Q: What does DFT-PBEsol give for CrTi2 (I4/mmm)?
A: The ΔE_f is 0.05 eV per atom.

Task: estimate the AM05 result for AgCdNaSSe (P3m1) (superlattice period 3 + 3).
Answer: volume 22.3 Å^3/atom

Q: What does DFT-HSE06 give for BaPRb (F-43m)?
A: The reciprocal of the direction-averaged inverse hole effective mass is 1.187 mₑ.

Q: What does DFT-PBEsol give for Al3CuPt (P2/m) (superlattice period 1 + 1)?
A: The bulk modulus B is 139 GPa.

Task: estimate the PET-OMAD-S (machine-learned potential) result for AgAuV (Cm) (superlattice period 1 + 1).
Answer: volume 15.6 Å^3/atom

Task: estimate the DFT-PBEsol result for Si3Y (Cmcm).
Answer: ΔE_f -0.44 eV per atom

Q: What does PET-OMAD-S (machine-learned potential) give for Al4Cu (C2/m)?
A: The modulus of rigidity (Hill average) is 32.56 GPa, the Hill-averaged Young's modulus is 87.08 GPa, the Poisson's ratio ν_H in the Hill approximation is 0.337, the longitudinal acoustic velocity (polycrystalline average) is 5.905 km s⁻¹, the polycrystalline transverse sound velocity is 2.928 km s⁻¹ and the Debye temperature from elastic constants is 396.8 K.

Task: estimate the DFT-PBEsol result for TaNbCo (P4/mbm) (1 + 1 superlattice).
Answer: volume 15.1 Å^3/atom

Q: What does HSE03 give for LuKF4 (P4/mmm)?
A: The median photon energy hν for optical transitions is 15.41 eV.

Q: What does DFT-PBEsol give for AlGa2Ni2 (P-3m1)?
A: The average DOS within approximately ±0.4 eV of the Fermi level is 0.279 states/eV per atom.

Task: estimate the DFT-r2SCAN result for Si4TiZr (Amm2) (superlattice period 1 + 1).
Answer: volume 15.5 Å^3/atom

Task: estimate the DFT-r2SCAN result for AgAsMg (P4/nmm).
Answer: volume 19.0 Å^3/atom
In experiments on AgAsMg (F-43m), the volume is 20.25 Å³/atom (diffraction).

Q: What does PET-MAD-S 1.6 (machine-learned potential) give for TlInSb4 (P6/mmm) (2 + 2 superlattice)?
A: The ΔE_f is 0.13 eV per atom.

Task: estimate the DFT-PBEsol result for Co8Cu2NbTa (P-4m2) (superlattice period 1 + 1) (remark: doubtful: two programs disagree under PBEsol).
Answer: extinction coefficient k at 589 nm 3.850 and extinction coefficient k at 193 nm 2.416

Q: What does DFT-PBEsol give for PRuS (P21/c)?
A: The volume is 14.7 Å^3/atom.

Task: estimate the DFT-PBEsol result for GaIn3PdPt (Cmme) (superlattice period 1 + 1).
Answer: calculated bandgap energy 0.00 eV

Q: What does HSE06+BSE give for AlGaN4Sc2 (Pm) (superlattice period 1 + 1)?
A: The R(589 nm) is 19.00 % and the index of refraction at 589 nm is 2.545.

Task: estimate the WC result for Rh3Ti2Zn3 (R-3m) (superlattice period 1 + 1).
Answer: average DOS within approximately ±0.4 eV of the Fermi level 0.870 states/eV per atom

Q: What does DFT-r2SCAN give for AsAu4K2P (C2) (superlattice period 3 + 3)?
A: The ΔE_f is -0.38 eV per atom.

Q: What does DFT-r2SCAN give for Ge4MoV (Cmme) (superlattice period 2 + 2)?
A: The average DOS within approximately ±0.4 eV of the Fermi level is 0.353 states/eV per atom.

Task: estimate the DFT-r2SCAN result for CuInSSe (Pmm2) (superlattice period 1 + 1).
Answer: volume 22.8 Å^3/atom

Q: What does DFT-HSE06 give for Sb2Sc3Te (P-3m1)?
A: The calculated bandgap energy is 0.00 eV.

Q: What does DFT-PBEsol give for PtTi3 (Pm-3m)?
A: The volume is 15.7 Å^3/atom.
In experiments on PtTi3 (Pm-3n), the volume is 15.91 Å³/atom (diffraction).

Task: estimate the DFT-r2SCAN result for CoHf2Pd (Amm2).
Answer: average DOS within approximately ±0.4 eV of the Fermi level 0.692 states/eV per atom